body-centered orthorhombic BeH₂ by rev-vdW-DF2 → unit-cell parameter a 4.083 angstrom, unit cell dimension b 8.955 angstrom, unit-cell edge length c 7.627 angstrom [expt.: a = 4.16, b = 9.082, c = 7.707 Å (diffraction, on the paper's own axes)]